{"compound": "B2Na3O6Sc", "space_group": "P-3m1, trigonal", "method": "r2SCAN meta-GGA", "electronic permittivity": 2.74, "lowest optical vibration [cm⁻¹]": -136, "highest vibration at Γ, with the longitudinal shift [cm⁻¹]": 1413}
{"compound": "Ga2Lu", "space_group": "P6/mmm, hexagonal", "method": "DFT (PBEsol)", "calculated band gap [eV]": 0.00}
{"compound": "F9Sn2Ta", "space_group": "P-3m1, trigonal", "method": "HSE06 hybrid DFT", "net moment [μB/atom]": 0.00}
{"compound": "SrLaBr5", "space_group": "P21/c", "method": "DD-r2SCANH with spin-orbit coupling", "calculated band gap [eV]": 5.80}
{"compound": "Br6K2Se", "space_group": "P4/mnc, tetragonal", "method": "r2SCAN+rVV10", "volume [Å³/atom]": 30.7, "measured": "Br6K2Se (Fm-3m): volume 30.91 Å³/atom (diffraction)"}
{"compound": "La4Rh3", "space_group": "I-43d, cubic", "method": "a learned potential, quasi-harmonic to first order, on a structure that the potential relaxed and DFT didn't", "thermal expansion along c at 300 K by a learned potential [10⁻⁶/K]": 11.1}
{"compound": "Cs3Mn2GeCl9", "space_group": "R3m", "method": "r2SCAN+rVV10", "volume [Å³/atom]": 28.1}
{"compound": "K2Ni3S4", "space_group": "Fddd, orthorhombic", "method": "r2SCAN meta-GGA", "density [g/cm³]": 3.39, "energy above competing phases [meV/atom]": -62, "cohesive energy [eV/atom]": 3.92}
{"compound": "B4C4Nb7", "space_group": "Immm, orthorhombic", "method": "r2SCAN+rVV10", "density [g/cm³]": 7.55, "energy above competing phases [meV/atom]": -23, "cohesive energy [eV/atom]": 7.68, "states at Fermi level [per eV per atom]": 0.19}
{"compound": "sulvanite-type Cu3TaTe4", "system": "temperature: 300, bands: hse06, carriers: electrons, doping: 19", "method": "strained cells' levels (r2SCAN, without spin-orbit coupling)", "electrons' deformation potential [eV]": 2.1}
{"compound": "Na2S", "space_group": "R3m, rhombohedral", "method": "r2SCAN+rVV10", "remark": "without LO-TO splitting", "top optical phonon [cm-1]": 267}
{"compound": "inverse perovskite BaH3Li", "method": "HSE06 hybrid DFT", "calculated band gap [eV]": 3.28}